SrHgGeSe4 (space group Ama2), pressure: 3 GPa by HSE -> theoretical minimum vertical band gap 1.892 eV [experimental value: SrHgGeSe4 (Ama2) at ambient pressure: band gap 2.42 eV (powder)]
Cu2B2S3Se (space group Pc) by mBJ -> E_onset (α = 10 μm⁻¹) 3.187 eV, reflectance (589 nm) 24.14 %, refractive index at 589 nm 2.932, extinction coefficient at 589 nm 0.000, refractive index at 193 nm 2.600, extinction coefficient at 193 nm 0.928